Simulation summary

1. tetragonal Fe3 Ni1 Pd2 Pt2 (I4mm, No. 107), 1 + 1 superlattice: rVV10 formation energy -0.10 eV per atom
2. orthorhombic Cu1 Pd1 Ti4 (Cmmm, No. 65): MS-PBEl calculated band gap 0.00 eV
3. orthorhombic B3 V2 (Cmcm, No. 63): HSE06 formation energy -0.91 eV per atom; vs observed: formation enthalpy -0.71551 eV/atom (298 K)
4. orthorhombic Au1 Y2 Zn1 (Pmma, No. 51): MACE-MPA-0 (machine-learned potential) bulk modulus 68 GPa
5. hexagonal Au1 La2 Si2 Zn1 (P-6m2, No. 187): optB88-vdW density of states within about 0.4 eV of the Fermi level 0.685 states/eV per atom
6. rhombohedral Hf2 Rh1 Ti3 (R-3m, No. 166): PBEsol density of states within about 0.4 eV of the Fermi level 1.211 states/eV per atom
7. D03 Fe3Al: PBEsol magnetic moment 1.44 μB per atom; vs observed: saturation moment per atom 1.3 μB
8. orthorhombic Ge1 O6 Si1 Sr2 (Pmma, No. 51), 2 + 2 superlattice: PBEsol formation energy -2.63 eV per atom
9. tetragonal Co1 Ir1 Mo2 (I4/mmm, No. 139): N12 volume 13.7 Å³ per atom
10. Cu3Au-type TiIr3: r2SCAN lattice constant a 3.857 Å, density 18.07 g/cm³, mean distance to the nearest neighbour 2.728 Å, mean distance from Ti to its 12 nearest neighbours 2.728 Å; vs observed: a = 3.847 Å (L1_2)
11. trigonal Hf1 Se4 V1 (P-3m1, No. 164): rVV10+SOC density of states within about 0.4 eV of the Fermi level 0.503 states/eV per atom, largest spin moment on one atom 1.281 μB, largest orbital moment on one atom, in size 0.021 μB
12. Ag2SiSSe2 (Cmc21): HSE06 lattice constant a 12.28 Å, lattice constant b 7.228 Å, lattice constant c 6.397 Å, density 5.073 g/cm³, mean distance to the nearest neighbour 2.343 Å, mean distance from S to its 4 nearest neighbours 2.420 Å
13. tetragonal Bi1 Mg1 Sr1 (I4/mmm, No. 139): SOGGA formation energy -0.64 eV per atom
14. orthorhombic O3 Pb1 Zr1 (Amm2, No. 38): PBEsol formation energy -2.54 eV per atom
15. BaCaO4 (Cmme), 2 + 2 superlattice: HSE06 mean distance from Ca to its 10 nearest neighbours 2.569 Å
16. orthorhombic Au1 Li1 Se1 (Cmcm, No. 63): HSE06 lattice constant a 4.756 Å, lattice constant b 10.87 Å, lattice constant c 5.837 Å, density 6.227 g/cm³, mean distance to the nearest neighbour 2.479 Å, mean distance from Se to its 4 nearest neighbours 2.495 Å
17. hexagonal Pt1 Te1 (P6_3/mmc, No. 194): rev-vdW-DF2 calculated band gap 0.00 eV; vs observed: Pt1 Te1 (orthorhombic): band gap 0 eV (a metal, no gap)
18. orthorhombic Co1 Fe2 Ir7 Ni2 (Cmmm, No. 65), 1 + 1 superlattice: PBEsol mean distance from Ni to its 12 nearest neighbours 2.594 Å
19. tetragonal As2 Ge1 In2 P2 Zn1 (P-42_1m, No. 113), 2 + 2 superlattice: PBEsol volume 23.8 Å³ per atom
20. TaNbB4 (P6/mmm), 2 + 2 superlattice: r2SCAN elastic constant C33 444.8 GPa, elastic constant C44 223.3 GPa, Poisson's ratio (Hill average) 0.222, longitudinal speed of sound in a polycrystal 7.811 km/s, transverse speed of sound in a polycrystal 4.668 km/s, elastic Debye temperature 734.7 K
21. orthorhombic Sn1 Y1 (Cmcm, No. 63): HSE06 density of states within about 0.4 eV of the Fermi level 0.435 states/eV per atom
22. cubic Ni1 Si2 (Fm-3m, No. 225): PBEsol Poisson's ratio (Hill average) 0.351, longitudinal speed of sound in a polycrystal 6.860 km/s, transverse speed of sound in a polycrystal 3.287 km/s, elastic Debye temperature 467.4 K
23. TiVN2 (R-3m), 1 + 1 superlattice: r2SCAN density 5.800 g/cm³, mean distance to the nearest neighbour 2.083 Å, lattice constant a 2.955 Å, lattice constant c 14.40 Å, mean distance from Ti to its 6 nearest neighbours 2.092 Å, mean distance from V to its 6 nearest neighbours 2.080 Å
24. Pd2AlGa (P4/mmm), 1 + 1 superlattice: PBEsol bulk modulus 164 GPa
25. tetragonal Si1 Ti1 Zr1 (P4/nmm, No. 129), 1 + 1 superlattice: PBEsol+DMFT largest lasting moment of a d shell in the paramagnet 0.194 μB, largest instantaneous moment of a d shell 1.638 μB, mass enhancement of the quasiparticles 1.132
26. monoclinic Hf1 S2 Se2 Ta1 (Cm, No. 8): rVV10 density of states within about 0.4 eV of the Fermi level 0.398 states/eV per atom
27. Sr2AgPdAu8 (P-6m2), 1 + 1 superlattice: HSE06 (remark: doubtful: it includes the strain energy of another functional's geometry) formation energy -0.46 eV per atom
28. hexagonal ordered Ti0.75Hf0.25 (P6_3/mmc, No. 194): r2SCAN density of states within about 0.4 eV of the Fermi level 1.090 states/eV per atom
29. tetragonal Co1 Fe1 Ga1 Ge1 (P4/mmm, No. 123), 2 + 2 superlattice: PBEsol formation energy -0.19 eV per atom
30. TaNbS (P4mm), 1 + 1 superlattice: r2SCAN+D3(BJ) density 10.06 g/cm³, mean distance to the nearest neighbour 2.571 Å, lattice constant a 3.316 Å, lattice constant c 9.179 Å, mean distance from Ta to its 4 nearest neighbours 2.654 Å, mean distance from Nb to its 4 nearest neighbours 2.644 Å
31. orthorhombic La1 O1 S1 (Cmce, No. 64): HSE06 calculated band gap 2.55 eV; vs observed: optical gap 2.56 eV (the onset of absorption within the sulphur pairs, at an unstated temperature, by diffuse reflectance, on a powder)
32. tetragonal Co1 Ni3 S2 Se2 (P-42m, No. 111), 2 + 2 superlattice: PBEsol magnetic moment 0.18 μB per atom